Computed values

TaPt₃Se₆Te₂ (P3m1) | rVV10 | density of states within about 0.4 eV of the Fermi level: 0.452 states/eV per atom
Pt₆In₈Si (R3̄) | AM05 | density of states within about 0.4 eV of the Fermi level: 0.256 states/eV per atom
Ta₄ScV₇ (P2/m), long dopant–dopant distance | HSEsol (remark: doubtful: the average over energy may be far from the value at the Fermi level itself, and can even change the other way) | density of states within about 0.4 eV of the Fermi level: 1.037 states/eV per atom
ZrTiPd (P4/nmm), substitutional W impurity at the Zr site, 1 out of 8 | r2SCAN | density of states within about 0.4 eV of the Fermi level: 0.789 states/eV per atom
Sr₂Pd₃P₃ (Immm) | AM05 | density of states within about 0.4 eV of the Fermi level: 0.378 states/eV per atom
HfZrTaSi₆ (P2), substitutional Pb impurity at the Ta site, 1 out of 4 | HSE06 | density of states within about 0.4 eV of the Fermi level: 0.254 states/eV per atom
Ba3LaAu4 (P4/mmm) | HSE06 | density of states within about 0.4 eV of the Fermi level: 0.653 states/eV per atom
MgNi₂Cu₃ (P6/mmm), substitutional Zn impurity at the Mg site, 1 out of 6 | SCAN | density of states within about 0.4 eV of the Fermi level: 0.674 states/eV per atom
K₃Mn₂O₈ (R3̄m) | BEEF-vdW | density of states within about 0.4 eV of the Fermi level: 0.452 states/eV per atom | spin polarisation near the Fermi level: 65.78 % | largest spin moment on one atom: 0.413 μB
Sc4Sb2PS (P2/m), neutral Sc vacancy (next to 2 P, 1 S and 3 Sb), 32-atom cell | r²SCAN+SOC | density of states within about 0.4 eV of the Fermi level: 0.303 states/eV per atom
K2CoF6 (Fm-3m) | WC | density of states within about 0.4 eV of the Fermi level: 0.473 states/eV per atom | spin polarisation near the Fermi level: -95.21 % | largest spin moment on one atom: 0.789 μB
TiPt4Pd3Si8 (Pm) | HSE06 | density of states within about 0.4 eV of the Fermi level: 0.271 states/eV per atom
ZnSn₂ (Fm3̄m), neutral interstitial H, simulation box of 24 atoms | vdW-DF3-opt1 (remark: doubtful) | density of states within about 0.4 eV of the Fermi level: 0.396 states/eV per atom
Ti₂In₅ (P4/mbm), substitutional Ag impurity at the In site (site 1 of 2), 1 out of 20 | PBEsol | density of states within about 0.4 eV of the Fermi level: 0.719 states/eV per atom
Co2FeSi (Fm-3m) | PBEsol | density of states within about 0.4 eV of the Fermi level: 1.135 states/eV per atom | spin polarisation near the Fermi level: -66.90 % | largest spin moment on one atom: 2.698 μB; vs experimental value: ordered moment = 2.6 μB (L2_1 full Heusler, for Fe, 300 K, XMCD at L2)
HfZr₄MoN₆ (P3m1), substitutional W impurity at the Zr site (site 1 of 4), 1 out of 16 | PBEsol | density of states within about 0.4 eV of the Fermi level: 0.353 states/eV per atom
ScCo₄Al₈ (I4/mmm), neutral Al on the Co site, simulation box of 26 atoms | PBEsol (remark: doubtful: it relaxed to a cell whose proportions differ from the given one's by over 8%) | density of states within about 0.4 eV of the Fermi level: 0.566 states/eV per atom
LaYBi2 (R-3m) | HISS | density of states within about 0.4 eV of the Fermi level: 0.084 states/eV per atom
Sr₂MgIn₇ (P4̄m2) | HISS | density of states within about 0.4 eV of the Fermi level: 0.229 states/eV per atom
In₂Al₄N₃P₃ (P1), substitutional Cd impurity at the In site (site 1 of 2), 1 out of 4 | r2SCAN | density of states within about 0.4 eV of the Fermi level: 0.122 states/eV per atom
LaTi₂Rh₂ (I4/mmm) | vdW-DF2 | density of states within about 0.4 eV of the Fermi level: 0.933 states/eV per atom
Ca₂Zn₃Ga₄Si (P4̄m2), neutral Ga on the Zn site (4-fold site), simulation box of 30 atoms | GAM | density of states within about 0.4 eV of the Fermi level: 0.261 states/eV per atom
Cr₂Rh (Fd3̄m), substitutional vanadium impurity at the Cr site, 1 out of 16 | HSE12s | density of states within about 0.4 eV of the Fermi level: 0.382 states/eV per atom
D022 TiAl₃, substitutional Pb impurity at the Al site (site 1 of 2), 1 out of 27 | r2SCAN | density of states within about 0.4 eV of the Fermi level: 0.402 states/eV per atom
Ti₂AlN MAX phase, substitutional Li impurity at the Ti site, 1 out of 16 | r2SCAN | density of states within about 0.4 eV of the Fermi level: 0.407 states/eV per atom
Hf₂NbSe₃Te₃ (P1) | rev-vdW-DF2 | density of states within about 0.4 eV of the Fermi level: 0.439 states/eV per atom
Ag5Al7 (P2/m) | r²SCAN-L | density of states within about 0.4 eV of the Fermi level: 0.343 states/eV per atom
RhPd₃Te₆ (R3) | r2SCAN | density of states within about 0.4 eV of the Fermi level: 0.523 states/eV per atom
Mg3Cu2Zn2P4 (P-3m1), neutral Zn vacancy, 33-atom cell | PBEsol | density of states within about 0.4 eV of the Fermi level: 0.205 states/eV per atom
Sr3Cu2Sn7 (P2/m), neutral Sn vacancy (site 3 of 4), 24-atom cell | PBEsol | density of states within about 0.4 eV of the Fermi level: 0.414 states/eV per atom
Cr₃Al (Pm3̄n), substitutional In impurity at the Al site, In doping level: 25% | PBEsol | density of states within about 0.4 eV of the Fermi level: 0.715 states/eV per atom
Sn₂GeSi (Cm) | r2SCAN | density of states within about 0.4 eV of the Fermi level: 0.043 states/eV per atom